First-principles data

When GaScYN₃ (Imm2) is calculated with GW (G0W0@PBE), the theoretical min. direct gap is 2.474 eV.

We ran HSEsol on BeCaNH (P3m1) and found that its theoretical min. direct gap is 3.591 eV and its directional harmonic mean hole mass ⟨1/m_h*⟩⁻¹ is 0.436 m₀.

We ran HSE06 hybrid DFT on LaAlTeSe (Pm) (-2.25% uniaxial strain along [010]) and found that its theoretical min. direct gap is 1.190 eV, its strain-induced change in total energy is 3.263 meV atom⁻¹ and its stress along the uniaxial loading direction (positive for tension) is -1.715 GPa.

When C₃H₉ClSi (P2₁/m) (+2% equibiaxial strain in (100)) is calculated with HSE12s, the theoretical min. direct gap is 7.273 eV.

We ran HSE06+D3 on C4H6Cl10Ge4 (P-1) (+1% uniaxial strain along [010], other dimensions held) and found that its theoretical min. direct gap is 5.405 eV, its strain-induced change in total energy is -0.036 meV atom⁻¹ and its stress along the uniaxial loading direction (positive for tension) is 0.099 GPa.

We ran vdW-DF on CH₄ (I-43m) (pressurized to 1.5 GPa) and found that its theoretical min. direct gap is 8.084 eV.

We ran DSH on Mg2CdI6 (C2/m) and found that its theoretical min. direct gap is 4.687 eV.

We ran HSE06 hybrid DFT on AgK₃H₄ (Imm2) and found that its theoretical min. direct gap is 3.094 eV.

We ran HSE06 hybrid DFT on Mg₆Pb₂Se₇S (Cm) and found that its theoretical min. direct gap is 2.492 eV.

When Y₂SiO₅ (Pnma) is calculated with DFT (PBEsol), the theoretical min. direct gap is 4.508 eV. Measurements on Y2SiO5 (C2/c) find an optical gap of 6.69 eV (8 K).

We ran HSE06 hybrid DFT on Mg₂SrBa₃Si₄O₁₄ (Cm) (uniaxial [010] strain of +1%) and found that its theoretical min. direct gap is 6.383 eV, its strain-induced change in total energy is 0.545 meV atom⁻¹ and its stress along the uniaxial loading direction (positive for tension) is 1.331 GPa.

When Zr₂AuAg₃K₄S₈ (C2) (uniaxial [001] strain of -0.8%) is calculated with HLE16, the theoretical min. direct gap is 2.768 eV.

When HfAc₂N₂S₂ (I4/mmm) is calculated with DD-r2SCANH, the theoretical min. direct gap is 2.157 eV.

When Rb₂TeCl₄Br₂ (I4/mmm) is calculated with HSE06 hybrid DFT, the theoretical min. direct gap is 3.324 eV and the directional harmonic mean hole mass ⟨1/m_h*⟩⁻¹ is 1.356 m₀.

When Ga₃N₂P (Cmc2₁) is calculated with SCAN+rVV10, the theoretical min. direct gap is 2.140 eV.

We ran DFT-LDA on N₃Cl (Cmc2₁) (pressurized to 2 GPa) and found that its theoretical min. direct gap is 2.109 eV.

We ran HSE06 hybrid DFT on AlCuSe₂ (P4₂/m) and found that its theoretical min. direct gap is 4.130 eV and its directional harmonic mean hole mass ⟨1/m_h*⟩⁻¹ is 0.910 m₀. When AlCuSe2 (chalcopyrite, I-42d) is measured, the band gap is 2.7 eV (direct).

We ran HSE06+D3(BJ) on Ge₃Cl₈ (F-43c) (pressurized to 4 GPa) and found that its theoretical min. direct gap is 5.105 eV and its directional harmonic mean hole mass ⟨1/m_h*⟩⁻¹ is 3.844 m₀.

When Ag4CuAuNb2Te8 (I-4m2) is calculated with DFT (PBEsol), the theoretical min. direct gap is 1.167 eV.

We ran GW (G0W0@PBEsol) on Si₂CO₆ (C2) and found that its theoretical min. direct gap is 9.338 eV.

When Al₁₀MgO₁₆ (R3m) (uniaxial [1-100] strain of -0.8%) is calculated with GW (G0W0@r2SCAN), the theoretical min. direct gap is 7.751 eV.

When SnRb₂ClBr₅ (I4mm) is calculated with r2SCAN0, the theoretical min. direct gap is 3.627 eV and the median energy of optical transitions is 10.53 eV.

When Ca₄SrBaP₄ (C2/m) is calculated with evGW@r2SCAN, the theoretical min. direct gap is 3.079 eV.

We ran HSE06 hybrid DFT on Ge₄RuP₄ (P1) (uniaxial [100] strain of -2.25%) and found that its theoretical min. direct gap is 1.829 eV, its strain-induced change in total energy is 4.592 meV atom⁻¹ and its stress along the uniaxial loading direction (positive for tension) is -3.543 GPa.